Computed values

ZrSe3 [P21/m], -3% biaxial strain in the (001) plane; r2SCAN+D3(BJ); a: 5.265 Å; unit-cell edge length b: 3.646 Å; c-axis lattice parameter: 9.618 Å; crystal density: 5.950 g/cm^3; mean nearest-neighbour (NN) spacing: 2.535 Å; shortest center-to-vertex distance in the Zr coordination polyhedron: 2.719 Å; vs measured: ZrSe3 (monoclinic quasi-1D ZrSe3, P21/m): a = 5.415, b = 3.753 Å (300 K, powder XRD, on the paper's own axes)
InAuTe2 [P1], -0.8% (001) biaxial strain; r²SCAN; a: 4.660 Å; unit-cell edge length b: 7.372 Å; c-axis lattice parameter: 7.635 Å; crystal density: 7.297 g/cm^3; mean nearest-neighbour (NN) spacing: 2.687 Å; shortest center-to-vertex distance in the In coordination polyhedron: 2.812 Å
PtK2 [Fm-3m]; HSE06; a: 7.671 Å; crystal density: 4.021 g/cm^3; mean nearest-neighbour (NN) spacing: 3.322 Å
Al3InAsSb3 [Cm], at p = 2 GPa; HSE06; a: 14.21 Å; unit-cell edge length b: 4.291 Å; c-axis lattice parameter: 7.444 Å; crystal density: 4.725 g/cm^3; mean nearest-neighbour (NN) spacing: 2.570 Å; shortest center-to-vertex distance in the As coordination polyhedron: 2.456 Å
HgMg3S2Se2 [R3m]; r²SCAN; a: 4.156 Å; c-axis lattice parameter: 40.56 Å; crystal density: 4.070 g/cm^3; mean nearest-neighbour (NN) spacing: 2.515 Å
RbGeSbBr6 [P312], +2% uniaxial strain parallel to [0001]; r²SCAN; a: 7.206 Å; c-axis lattice parameter: 7.781 Å; crystal density: 3.604 g/cm^3; mean nearest-neighbour (NN) spacing: 2.891 Å; shortest center-to-vertex distance in the Ge coordination polyhedron: 2.819 Å; d_max from Ge to its first coordination shell: 2.819 Å
CaTlSCl [R3m]; r2SCAN+rVV10; a: 4.041 Å; c-axis lattice parameter: 23.30 Å; crystal density: 4.716 g/cm^3; mean nearest-neighbour (NN) spacing: 2.835 Å; average nearest-neighbor distance around S (CN = 6): 2.882 Å
Ga2AgZr [P4/mmm], at p = 1.5 GPa; r²SCAN; a: 4.191 Å; c-axis lattice parameter: 3.937 Å; crystal density: 8.132 g/cm^3; mean nearest-neighbour (NN) spacing: 2.875 Å; shortest center-to-vertex distance in the Ag coordination polyhedron: 2.875 Å; d_max from Ag to its first coordination shell: 2.963 Å
ZnHg3CdTe5 [R3m]; r²SCAN; a: 4.582 Å; c-axis lattice parameter: 56.19 Å; crystal density: 6.914 g/cm^3; mean nearest-neighbour (NN) spacing: 2.783 Å
Hg5SeTe4 [R3m]; r²SCAN; a: 4.598 Å; c-axis lattice parameter: 56.20 Å; crystal density: 7.709 g/cm^3; mean nearest-neighbour (NN) spacing: 2.794 Å
ScZn2 [P6/mmm], -2% biaxial strain in the (0001) plane; r²SCAN; a: 4.221 Å; c-axis lattice parameter: 3.243 Å; crystal density: 5.832 g/cm^3; mean nearest-neighbour (NN) spacing: 2.600 Å; shortest center-to-vertex distance in the Zn coordination polyhedron: 2.437 Å; d_max from Zn to its first coordination shell: 2.437 Å
Ca2SrBaP2O [I4mm]; HSE06; a: 4.600 Å; c-axis lattice parameter: 16.29 Å; crystal density: 3.692 g/cm^3; mean nearest-neighbour (NN) spacing: 2.667 Å; shortest center-to-vertex distance in the P coordination polyhedron: 3.086 Å; d_max from P to its first coordination shell: 3.355 Å
NaBVO4 [I-4]; r²SCAN; a: 4.812 Å; c-axis lattice parameter: 7.340 Å; crystal density: 2.906 g/cm^3; mean nearest-neighbour (NN) spacing: 1.640 Å
SnSTe [P63mc]; r2SCAN+D3(BJ); a: 3.897 Å; c-axis lattice parameter: 12.38 Å; crystal density: 5.678 g/cm^3; mean nearest-neighbour (NN) spacing: 2.734 Å; shortest center-to-vertex distance in the Te coordination polyhedron: 2.883 Å; d_max from Te to its first coordination shell: 2.883 Å
Al4PAs3 [I-42m]; r²SCAN; a: 5.625 Å; c-axis lattice parameter: 11.25 Å; crystal density: 3.395 g/cm^3; mean nearest-neighbour (NN) spacing: 2.410 Å
CuAg2PSe4 [I-4]; r²SCAN; a: 5.938 Å; c-axis lattice parameter: 10.58 Å; crystal density: 5.573 g/cm^3; mean nearest-neighbour (NN) spacing: 2.373 Å
SnCoCl5F [P1], at p = 1 GPa; HSE06; a: 5.971 Å; unit-cell edge length b: 6.004 Å; c-axis lattice parameter: 6.363 Å; crystal density: 3.630 g/cm^3; mean nearest-neighbour (NN) spacing: 2.292 Å; shortest center-to-vertex distance in the Co coordination polyhedron: 2.093 Å
Ti2VSi2 [P4/mbm], +0.5% uniaxial strain along [110]; r²SCAN; a: 6.461 Å; c-axis lattice parameter: 3.466 Å; crystal density: 4.657 g/cm^3; mean nearest-neighbour (NN) spacing: 2.455 Å; shortest center-to-vertex distance in the Ti coordination polyhedron: 2.504 Å; d_max from Ti to its first coordination shell: 2.624 Å
Sr3BaS4 [P4/mmm]; r²SCAN; a: 4.353 Å; c-axis lattice parameter: 12.28 Å; crystal density: 3.770 g/cm^3; mean nearest-neighbour (NN) spacing: 3.019 Å
CaAl2C2 [P-3m1], -2.4% biaxial strain in the (0001) plane; r²SCAN; a: 3.378 Å; c-axis lattice parameter: 6.312 Å; crystal density: 3.144 g/cm^3; mean nearest-neighbour (NN) spacing: 2.140 Å; shortest center-to-vertex distance in the Ca coordination polyhedron: 2.670 Å; d_max from Ca to its first coordination shell: 3.017 Å
cubic SrF2 [Fm-3m]; r²SCAN; a: 5.791 Å; crystal density: 4.297 g/cm^3; mean nearest-neighbour (NN) spacing: 2.507 Å; average nearest-neighbor distance around Sr (CN = 8): 2.507 Å; vs measured: a = 5.794 Å (fluorite type (C1)), density = 4.24 g/cm³ (293 K)
NbTl2RbSe4 [I-42m], at p = 2 GPa; HSE06; a: 7.779 Å; c-axis lattice parameter: 8.099 Å; crystal density: 6.119 g/cm^3; mean nearest-neighbour (NN) spacing: 2.704 Å; shortest center-to-vertex distance in the Rb coordination polyhedron: 3.391 Å; d_max from Rb to its first coordination shell: 4.050 Å
Zn2PbBeS4 [I-42m]; HSE06; a: 5.812 Å; c-axis lattice parameter: 9.957 Å; crystal density: 4.693 g/cm^3; mean nearest-neighbour (NN) spacing: 2.270 Å; average nearest-neighbor distance around Zn (CN = 4): 2.393 Å
InAgSe2 [R-3m], -1.5% (11-20) biaxial strain; r²SCAN; a: 3.933 Å; c-axis lattice parameter: 19.60 Å; crystal density: 7.122 g/cm^3; mean nearest-neighbour (NN) spacing: 2.764 Å; shortest center-to-vertex distance in the Se coordination polyhedron: 2.744 Å; d_max from Se to its first coordination shell: 2.856 Å; vs measured: InAgSe2 (α-NaFeO2 type, R-3m): a = 3.947, c = 19.884 Å (300 K, high-pressure phase, metastable at 1 bar); unstrained InAgSe2 (chalcopyrite, I-42d): density = 5.81 g/cm³ (X-ray)